## SrCaAsCl (space group Pmmm)
rev-vdW-DF2 results
average volume per atom: 28.7 Å³/atom

## AgCu2Al (space group Imm2), -0.8% uniaxial strain along [001]
EAM (force field) results
average volume per atom: 14.7 Å³/atom

## hexagonal molybdenum indium selenide Mo3InSe3 (space group P63/m), uniaxial strain ε = -3% along [11-20]
PET-OMat-S (machine-learned potential) results
average volume per atom: 22.6 Å³/atom

## rhombohedral NiAgAsBr (space group R3m), 1.5 GPa
DFT-PBE results
average volume per atom: 19.8 Å³/atom

## rhombohedral Pb7S4Se3 (space group R-3m), uniaxial strain ε = -2% along [11-20]
DFT-PBE results
average volume per atom: 28.1 Å³/atom

## tetragonal tantalum arsenide (TaAs) (space group I41md), (001) biaxial strain, ε = +0.5%
DFT-PBE results
average volume per atom: 17.7 Å³/atom

## SrCaTi2O6 (space group Cmmm), +2% biaxial strain in the (001) plane
DFT-PBE results
average volume per atom: 12.2 Å³/atom

## zinc-blende gallium phosphide (space group F-43m)
DFT-PBE results
average volume per atom: 20.9 Å³/atom
expt.: volume 20.24 Å³/atom (diffraction)

## Pt6Li6Zn2SnGe (space group Fmm2)
PET-OMat-S (machine-learned potential) results
average volume per atom: 14.9 Å³/atom

## TiWO5 (space group Amm2), -1.6% uniaxial strain along [010]
DFT (LDA) results
average volume per atom: 12.6 Å³/atom

## Li3BaGaTe4 (space group P-43m)
PET-OMAD-S (machine-learned potential) results
average volume per atom: 32.6 Å³/atom

## orthorhombic intermetallic LaBi2 (space group Cmce)
PET-OMat-S (machine-learned potential) results
average volume per atom: 33.5 Å³/atom

## rhombohedral ordered InP0.5As0.5 (space group R3m), (0001) biaxial strain, ε = -1.5%
PET-OMat-S (machine-learned potential) results
average volume per atom: 27.4 Å³/atom

## orthorhombic ordered Zr0.5Ti0.5Ge (space group Pmn21)
DFT-PBE results
average volume per atom: 17.6 Å³/atom

## trigonal Al3Ga3As5Sb (space group P3m1), (10-10) biaxial strain, ε = -3%
GFN1-xTB (tight binding) results
average volume per atom: 22.8 Å³/atom

## TaMoSe2Te2 (space group P3m1), +1.2% biaxial strain in the (0001) plane
rev-vdW-DF2 results
average volume per atom: 24.2 Å³/atom